When K2HgSiTe4 in I-42m (+1.5% uniaxial strain along [001]) is calculated with DFT (PBEsol), the CBM effective mass is 0.30 m_0.
We ran DFT (r2SCAN) on Ti6C in P-31m and found that its electronic density of states near the Fermi level (within about 0.2 eV) is 0.743 states/eV per atom, its modulus of rigidity (Hill average) is 76.56 GPa, its VRH Young's modulus is 192.3 GPa, its elastic modulus C11 is 236.8 GPa, its elastic modulus C12 is 77.18 GPa and its elastic modulus C13 is 76.42 GPa.
We ran GFN1-xTB (tight binding) on ScB6As7 in R3 (on the lattice of AlB6As7) and found that its K_0 is 117 GPa.
We ran HISS+SOC on Li4Sc3InTe8 in C2/m and found that its CBM effective mass is 0.23 m_0.
We ran hybrid DFT (HSE06) on RuCoNi2Si8 in R-3m and found that its electronic density of states near the Fermi level (within about 0.4 eV) is 0.211 states/eV per atom.
When Ni3AgIn5 in I-4m2 (fixed Au3AgIn5 cell) is calculated with WC, the electronic density of states near the Fermi level (within about 0.2 eV) is 0.623 states/eV per atom.
We ran DFT (r2SCAN) on Ti5Zn3 in Cmmm and found that its E_form is -0.1 eV per atom.
When AgCo4 in I4/m is calculated with MS1, the net magnetization is 1.4 μB per atom.
We ran PBEsol+DMFT on Nb2Co4AlGa in P4/mmm (ordered, space group P4/mmm, 100% unlike pairs) and found that its largest long-lived d-shell local moment in the paramagnetic state is 0.568 μ_B, its max. instantaneous d moment is 1.703 μ_B and its quasiparticle mass enhancement is 2.057.
We ran rVV10 on C6H14N2Te10 in P-1 (-0.8% uniaxial strain along [100]) and found that its lattice constant a is 5.958 Å, its unit cell dimension b is 9.308 Å, its c-axis lattice parameter is 11.34 Å, its density is 4.047 g/cm^3, its mean nearest-neighbor separation is 1.529 Å and its smallest first-neighbour distance of hydrogen is 1.101 Å.
We ran PET-OMat-S (machine-learned potential) on Sn2GeSi in R-3m (+1.2% biaxial strain in the (11-20) plane) and found that its average volume per atom is 29 Å³ per atom.
When Rb2GeBr2I2 in I4/mmm (+2% biaxial strain in the (001) plane) is calculated with vdW-DF2, the computed E_g (direct) is 1.508 eV.
When Ta2TiWCo8 in P-4m2 is calculated with AM05 (remark: doubtful: the result may owe much to the strain of another method's geometry), the optical reflectance for 589 nm light is 60.54 %, the real part of the complex refractive index at 589 nm is 2.964, the extinction coefficient k at 589 nm is 3.786, the real part of the complex refractive index at 193 nm is 1.016 and the extinction coefficient k at 193 nm is 2.467.
We ran DFT (r2SCAN) on Li2NiIn in F-43m and found that its average volume per atom is 15 Å³ per atom.
When BaSrFe2O6 in P4/mmm is calculated with HSE12s, the net magnetization is 0.8 μB per atom.
We ran DFT (r2SCAN) on BaCu2TiS4 in I222 (pressurized to 1.5 GPa) and found that its CBM effective mass is 0.88 m_0.
We ran PET-OMat-S (machine-learned potential) on MnFeNi6 in P4/mmm and found that its elastic modulus C44 is 134.3 GPa, its Poisson's ratio ν_H in the Hill approximation is 0.268, its polycrystalline longitudinal sound velocity is 5.845 km s⁻¹, its transverse wave speed c_T in a polycrystalline solid is 3.290 km s⁻¹ and its θ_D^el is 487.7 K.
We ran DFT (PBEsol) on Zr4N in Pm-3m and found that its lowest q = 0 optical phonon frequency ν_opt (minus sign if imaginary) is 166.1 cm-1.
We ran DFT (r2SCAN) on Hf3Ta2WN6 in P3m1 and found that its real part of the complex refractive index at 589 nm is 3.135 and its real part of the complex refractive index at 193 nm is 2.551.
We ran LAK on Ge2SnSSe2 in C2 (C2 order with 56% unlike pairs) (remark: doubtful: it includes the strain energy of another functional's geometry) and found that its ΔE vs. Imm2 order is -4.058 meV/atom.
When palladium monotelluride (PdTe) in P6_3mc is calculated with DFT-LDA, the electronic density of states near the Fermi level (within about 0.2 eV) is 0.789 states/eV per atom, the mean magnitude of the group velocity on the Fermi surface is 5.631 10⁵ m/s and the energy difference ΔE with respect to the P63/mmc phase is 273.2 meV/atom.
When CZTS (Cu2ZnSnS4) in Pmn2_1 is calculated with hybrid DFT (HSE06), the E_form is -0.6 eV per atom. In experiments on Cu2ZnSnS4 (I-4), the formation enthalpy is -467.6 kJ/mol.
When AlSe2 in P-1 (fixed AlS2 cell) is calculated with MVS, the computed band gap is 1.1 eV.
We ran DFT (PBEsol) on VRhCoPd in Pmmm (remark: doubtful) and found that its lowest q = 0 optical phonon frequency ν_opt (minus sign if imaginary) is 76.74 cm-1.
We ran hybrid DFT (HSE06) on chalcopyrite CuInS2 in I-42d (+3% uniaxial strain along [100], other dimensions held) and found that its computed band gap is 1.1 eV. Experimentally, unstrained CuInS2 (I-42d) has a band gap of 1.53 eV (bulk).
When orthorhombic lanthanum lutetium oxide (-3.6% (100) biaxial strain, out-of-plane dimension fixed) is calculated with DFT (PBEsol), the computed band gap is 4.0 eV. As measured, unstrained LaLuO3 (perovskite, Pnma) has an optical gap of 5.6 eV.
We ran SevenNet-0 (machine-learned potential) on barium gallate (BaGa2O4) in Pnma and found that its modulus of rigidity (Hill average) is 34.87 GPa, its VRH Young's modulus is 94.33 GPa, its Poisson's ratio ν_H in the Hill approximation is 0.352, its polycrystalline longitudinal sound velocity is 4.991 km s⁻¹, its transverse wave speed c_T in a polycrystalline solid is 2.382 km s⁻¹ and its θ_D^el is 337.9 K.
We ran HSE06+BSE on tin(II) oxalate (SnC2O4) in C2/c ((001) in-plane biaxial strain of -1.5%) and found that its ground-state direct-exciton binding energy is 1.499 eV and its optical gap (lowest bright exciton) is 2.931 eV.
When Hf3Zr2N4 in C2/m is calculated with vdW-DF2 (remark: doubtful: it includes the strain energy of another functional's geometry), the E_form is -1.5 eV per atom.
We ran DFT (r2SCAN) on Mn3Fe9Co2Ni in Cm (remark: doubtful) and found that its E_form is 0.1 eV per atom.
We ran DFT (r2SCAN) on Mo5CoPd3Pt in Pmm2 and found that its E_form is 0.0 eV per atom.
When A15 triniobium aluminide in Pm-3n is calculated with DFT (PBEsol), the electronic density of states near the Fermi level (within about 0.2 eV) is 1.530 states/eV per atom.